First-principles data

crystal, space group, system, method, remark, calculated bandgap energy [eV], experiment
calcite-type gallium borate, #167, -0.8% uniaxial strain parallel to [0001], DFT (PBEsol), -, 4.2, -
orthorhombic copper germanate, -, -, vdW-DF2, not the ground state, 0.0, "optical gap = 3.5 eV (roughly, at an unstated temperature, from the absorption edge)"
HfO₄Sn, #15, -, HSE06 hybrid DFT, -, 4.9, -
Au₄SbSn, #12, -, HSE06 hybrid DFT, -, 0.0, -
KRbAl2Se4, Pm, -, evGW0@r²SCAN, -, 4.6, -
BaO₄SnSr, #63, -, SCAN0, -, 5.6, -
Cl₄K₂Se, #139, constrained to the K₂TeCl₄ lattice, HSE06 hybrid DFT, -, 3.5, -
Co₄GaNb, #216, -, HSE06 hybrid DFT, -, 0.0, -
AlCdGaS₂SeTe, #1, -, HISS, -, 3.0, -
Ag3CuIn2, Pm, +2.25% shear strain between [001] and [010], HSE06 hybrid DFT, -, 0.0, -
CaCl₆GeNa₂, #146, pressurized to 0.5 GPa, HSE06 hybrid DFT, -, 5.1, -
CaO2, C2/c, -3% biaxial strain in the (001) plane, r2SCAN meta-GGA, -, 3.6, -
Y2BiO2, I4/mmm, -2.4% biaxial strain in the (100) plane, WC, -, 0.0, "unstrained Y2BiO2 (I4/mmm): band gap = 0 eV (a metal, no gap)"
SrTiO3, P21/m, "+3% uniaxial strain along [001], other dimensions held", AM05, -, 3.9, "unstrained SrTiO3 (perovskite, Pm-3m): band gap = 3.3 eV"
Ir2Ag3, R-3m, -, HSE06 hybrid DFT, -, 0.0, -
Mg₂Pb₂SSeTe₂, #6, -, DD-RSH-CAM+SOC, -, 1.0, -